Calculated properties

| Crystal | Space group | System | Method | Remark | Formation energy [eV per atom] | experiment |
|---|---|---|---|---|---|---|
| zinc-blende InSb | F-43m, no. 216 | - | DFT (PBE) | - | -0.12 | formation enthalpy = -30.5 kJ/mol |
| Cr1 Se4 Ta1 | Pmn21, no. 31 | - | DFT (PBE) | doubtful: it includes the strain energy of another functional's geometry | -0.70 | - |
| ordered Hf0.25Zr0.5Ti0.25Si | Pm, no. 6 | - | DFT (PBE) | - | -0.85 | - |
| Hf2 S1 Se5 Zr1 | Cm, no. 8 | - | PET-OMat-S (machine-learned potential) | doubtful: it includes the strain energy of another functional's geometry | -1.37 | - |
| SnPbSi4C3Ge3 | Cm | - | DFT (PBEsol) | - | 0.45 | - |
| Co1 Ge1 Ir1 Si1 | P21, no. 4 | - | r2SCAN meta-GGA | - | -0.28 | - |
| C1 Hf6 N5 | C2/m, no. 12 | - | PET-OMat-S (machine-learned potential) | - | -1.70 | - |
| Co1 Ni2 Si6 | Immm, no. 71 | - | DFT-LDA | - | -0.47 | - |
| Ge1 N2 O1 Pb1 | Cm, no. 8 | - | MACE-MPA-0+D3(BJ) (machine-learned potential) | - | -0.08 | - |
| B2 In1 Mn1 V1 | C2/m, no. 12 | - | SevenNet-0 (machine-learned potential) | doubtful: it relaxed to a cell whose proportions differ from the given one's by over 8% | -0.40 | - |
| Hf1 O4 W1 | P4/mmm, no. 123 | - | DFT (PBEsol) | - | -2.51 | - |
| HfTiSi4 | C2/m | - | revPBE | doubtful: it includes the strain energy of another functional's geometry | -0.50 | - |
| ordered W0.5Mo0.5Te2 | Pmma, no. 51 | two-dimensional crystal, thickness 1 layer | DFT (PBE) | doubtful: it includes the strain energy of another functional's geometry | -0.18 | - |
| 2H-SnS2 | P-3m1 | - | DFT-LDA | doubtful: it includes the strain energy of another functional's geometry | -0.51 | formation enthalpy = -153.6 kJ/mol, or -0.5307 eV/atom (hexagonal, 298.15 K) |
| ordered GaP0.5As0.5 | Pmn21, no. 31 | - | DFT-LDA | - | -0.37 | - |
| Cl6 Pb1 Ti1 | R3, no. 146 | - | PBE+D3(BJ) | - | -1.52 | - |
| Al4 Ni1 O8 Pd1 | F-43m, no. 216 | - | DFT (PBEsol) | doubtful | -2.17 | - |
| W2Mo2Se7Te | Pm | sheet, 1 layer | DFT-LDA | doubtful: it includes the strain energy of another functional's geometry | -0.55 | - |
| Bi5 Sb1 Se6 Te3 | - | two-dimensional crystal | DFT (PBEsol) | - | -0.26 | - |
| As1 B2 Cs2 O16 P3 Zn2 | P1, no. 1 | - | MACE-MPA-0 (machine-learned potential) | - | -2.25 | - |
| H1 Si3 | P-3m1, no. 164 | two-dimensional crystal, thickness 1 layer | PET-OMAD-S (machine-learned potential) | doubtful: it includes the strain energy of another functional's geometry | 0.02 | - |
| ordered W0.25Mo0.75S1.25Se0.75 | Pm, no. 6 | - | r2SCAN meta-GGA | doubtful: it includes the strain energy of another functional's geometry | -0.86 | - |
| Pt1 Si2 Ti1 | Pmn21, no. 31 | - | AM05 | doubtful: it includes the strain energy of another functional's geometry | -0.68 | - |
| As1 Cs1 O2 | Pbcm, no. 57 | - | r2SCAN meta-GGA | - | -1.66 | - |